Simulation summary

compound  symmetry  experimental value  method  remark  result
BGO (Bi4Ge3O12)  -  a = 10.52 Å  GGA-PBEsol  -  cell parameter a 10.501 Å
Bi3(TeO6)(BO3)  P63  a = 8.751, c = 5.898 Å (293 K, diffraction)  optB88-vdW  -  cell parameter a 8.879 Å; unit cell dimension c 5.822 Å
trigonal Te  P3121  a = 4.46, c = 5.95 Å (trigonal)  HSE06+D3  -  cell parameter a 4.311 Å; unit cell dimension c 5.896 Å
orthorhombic InVO4  -  a = 5.765, b = 8.542, c = 6.592 Å (diffraction, on the paper's own axes)  revPBE+D3  -  cell parameter a 5.804 Å; cell length b 8.505 Å; unit cell dimension c 6.664 Å
inverse spinel NiFe2O4  Imma  NiFe2O4 (inverse spinel, Fd-3m): saturation moment per atom = 0.329 μB (extrapolated to 0 K)  RPBE  -  magnetic moment 0.29 μB/atom
1T-TiSe2  P-3m1  volume = 21.80 Å³/atom (diffraction)  GGA-PBE  -  V/N 24.4 A^3/atom
monoclinic CrF2  P21/c  -  DFT-LDA  in its own antiferromagnetic order  magnetic moment 0.00 μB/atom
cubic YbTe  Fm-3m  -  rVV10  -  ΔEf -1.47 eV per atom